[DFT-r2SCAN] C₂Sn₂Ta₃ in P6₃/mmc, #194, (0001) slab: surface energy = 0.08 J/m²
[r2SCAN+U+rVV10] Mn₃O₁₂Se₄ in P1̄, #2: volume = 13.9 Å³ per atom
[DFT-r2SCAN] Ni₃O₂₀W₇ in Cmmm, #65: largest atomic moment = 1.55 μB, magnetisation = 0.00 T, lead of parallel spins over the best other order = -15 meV per magnetic atom
[DFT-r2SCAN] Ba₂F₂Nb₇O₈ in I4/mmm, #139: density = 6.72 g/cm³, energy above competing phases = 109 meV/atom, cohesive energy = 6.44 eV/atom, states at Fermi level = 0.25 per eV per atom
[DFT-r2SCAN] NiPt₃TiZn₃ in Pm, #6: formation energy = -0.59 eV per atom
[DFT-r2SCAN] tungstic oxide (WO₃) in P2₁2₁2₁, #19: volume = 16.9 Å³ per atom [observed: WO3 (P21/c): volume = 13.22 Å³/atom (diffraction)]
[DFT-HSE06] CdCl₂FH₃O in P3̄m1, #164: calculated least direct gap = 5.17 eV, calculated band gap with spin-orbit coupling = 5.04 eV
[DFT-r2SCAN] NTi₁₂ in P3̄1m, #162: density = 4.62 g/cm³, energy above competing phases = 16 meV/atom, cohesive energy = 5.00 eV/atom, states at Fermi level = 0.71 per eV per atom
[r2SCANh] Cd₁₁Hg₅P₃₂ in P1, #1: calculated band gap = 1.11 eV
[DFT-r2SCAN] AlZn in P4/nmm, #129: net magnetic moment = 0.00 μB per atom
[r2SCAN+rVV10] F₈S in C2/m, #12, (111̄) slab: surface energy = 0.06 J/m²
[DFT-r2SCAN] Ti3SiB5 in Cmcm, element: Si: surface energy of the lowest termination of the easiest face = 1.49 J/m², work function of the lowest termination of the easiest face = 4.46 eV, share of Si in the easiest face as seen from above = 81 %
[DFT-r2SCAN] GeLi₈O₆ in P6₃cm, #185: formation energy = -2.08 eV per atom
[DFT-r2SCAN] B₈O in R3m, #160, (112̄0) slab: ionization potential = 4.77 eV
[HSE06+D3] Au₃CuF₄₈P₈Sb₄ in P1, #1: volume = 16.1 Å³ per atom
[r2SCAN+U+rVV10] Al₅Cu₅O₁₂Si in Pm, #6: density = 4.98 g/cm³, energy above competing phases = 53 meV/atom